With r2SCAN+SOC, we obtain for CdGaInSe$_2$Te$_2$ (No. 5) an E$_{form}$ of -0.60 eV atom⁻¹.

Calculations on AuAlTe2 (I-42d) with r²SCAN (remark: without LO-TO splitting) yield a top zone-centre optical mode of 310 cm⁻¹.

Calculations on CaGeSiZn$_2$ (No. 63) with PET-MAD-S 1.6 (machine-learned potential) yield an E$_{form}$ of -0.36 eV atom⁻¹.

With GGA-PBEsol, we obtain for GaP$_3$ (No. 166) an electron-phonon resistivity at 300 K of 69.2 μΩ-cm.

Calculations on Li2TlAlSe4 (I-4) with vdW-DF-C09 yield a lowest zone-center optical phonon frequency (negative if imaginary) of 51.76 cm⁻¹.

Calculations on AsLa$_4$P$_3$Zn$_4$ (No. 44) with r²SCAN yield a density of electronic states g(E) within roughly 0.4 eV on either side of the Fermi level of 0.367 states/eV per atom, a maximum zone-centre phonon frequency ω$_{max}$ of the modelled cell of 339.9 cm⁻¹ and a ΔH$_{mix}$ relative to LaZnAs (P63/mmc) and LaZnP (P63/mmc) of 3.372 meV atom⁻¹.

In the lab, AgAsCa (P-62m) shows a volume of 21.32 Å³/atom (diffraction). Calculations on AgAsCa (No. 186) with GGA-PBEsol yield an atomic volume of 21.3 Å³ per atom.

With GGA-PBEsol, we obtain for Al$_2$Cs$_2$S$_3$Se (No. 6) a static relative permittivity of 7.8.

Calculations on Al$_3$Ga$_2$InP$_6$ (No. 156) with LDA yield a harmonic average of the effective mass of holes over crystal directions of 0.352 m0.

Calculations on F$_4$Fe (No. 65) (+0.75% [100] uniaxial strain) with r²SCAN (remark: not the ground state) yield a calculated band gap of 0.95 eV.

With LDA, we obtain for CdCu$_2$SSe$_3$Si (No. 8) a calculated min. direct gap of 0.514 eV.

Calculations on Y3Sc2InN6 (C2/m) with GGA-PBEsol (remark: doubtful) yield an average high-frequency dielectric constant of 10.47 and a direction-averaged n(0) of 3.235.

Calculations on CuPtRh$_2$ (No. 139) with OFR2 yield a calculated band gap of 0.00 eV.

With HSE, we obtain for F$_3$KLi$_2$ (No. 139) an a-axis lattice constant of 3.784 Å, a lattice parameter c of 9.777 Å, a crystal density of 2.610 g/cm³ and a mean nearest-neighbour distance of 2.044 Å.

Calculations on Ag$_4$CaP$_2$ (No. 65) (biaxially strained by -1.6% in the (001) plane) with r2SCAN+D3(BJ)-ATM yield an atomic volume of 17.8 Å³ per atom.

Calculations on CdSiGeO5 (C2/c) with MACE-MPA-0 (machine-learned potential) yield an atomic volume of 11.0 Å³ per atom.

With GGA-PBEsol, we obtain for Co$_2$Ta$_3$W (No. 42) (biaxially strained by +1.5% in the (001) plane) an atomic volume of 14.9 Å³ per atom.

With PET-MAD-S 1.6+D3(BJ) (machine-learned potential), we obtain for At$_2$HLa (No. 194) a c$_{44}$ of 8.95 GPa and an isotropic Poisson ratio (VRH) of 0.257.

With HSE, we obtain for TlPN2 (Fd-3m) an electron effective mass m* of 0.24 m0.

Calculations on S$_5$TeV$_2$Zr (No. 156) (using the V$_2$MoS$_5$Te cell parameters) with LDA yield a magnetization M of 0.13 μB per atom.

Calculations on AuAlSiSe4 (I-4) with AM05 yield an electron effective mass m* of 0.17 m0.

In experiments on unstrained GaSb (zincblende, F-43m), the band gap is 0.75 eV (300 K). With PBE0, we obtain for zinc-blende GaSb (+2.25% [110]/[001] shear strain) a calculated band gap of 1.27 eV.

With r²SCAN, we obtain for Ge$_9$Pb (No. 119) (remark: without LO-TO splitting) a top zone-centre optical mode of 279 cm⁻¹.

With r2SCANh, we obtain for ilmenite-type O$_3$SiZn (No. 148) (-1.5% [1$\bar{1}$00] uniaxial strain) a calculated band gap of 5.70 eV.

With HSE, we obtain for Al$_4$As$_3$In$_2$PSb$_2$ (No. 5) an average distance from P to its 4 nearest neighbors of 2.437 Å and an average distance from As to its 4 nearest neighbors of 2.542 Å.

Calculations on Ag$_3$Zr$_2$ (No. 129) (biaxially strained by -1% in the (100) plane) with r²SCAN (remark: without LO-TO splitting) yield a top zone-centre optical mode of 219 cm⁻¹.

Calculations on AgGe$_2$PtSr (No. 119) with r²SCAN yield an E$_{form}$ of -0.55 eV atom⁻¹.

Calculations on Hf2PtNiGe2 (R3m) with LDA yield a harmonic average of the effective mass of holes over crystal directions of 0.586 m0.

Calculations on ZrRuTe (F-43m) (+1.6% uniaxial strain along [111]) with r²SCAN yield an a-axis lattice constant of 6.307 Å, a crystal density of 8.471 g/cm³, a mean nearest-neighbour distance of 2.721 Å, a d$_{min}$(Ru–first shell) of 2.719 Å, a distance from Ru to its farthest first-shell neighbor of 2.766 Å and an average strain perpendicular to the loading direction of -0.493 %.

With PET-OMat-S (machine-learned potential), we obtain for CoPtZnZr (No. 119) an E$_{form}$ of -0.56 eV atom⁻¹.

Calculations on MgBe2As2 (P-3m1) with B1WC yield an atomic volume of 15.6 Å³ per atom.

Calculations on CdMgPSb$_3$Si$_2$ (No. 1) with r²SCAN (remark: doubtful) yield an electron effective mass m* of 0.21 m0.